Crystal	Space group	Functional	Volume [Å³ per atom]	observed
IrPtCu	C2/m	MACE-MPA-0 (machine-learned potential)	14.1	-
B2 PdCu	Pm3̄m	MS2	13.0	volume 13.34 Å³/atom (diffraction)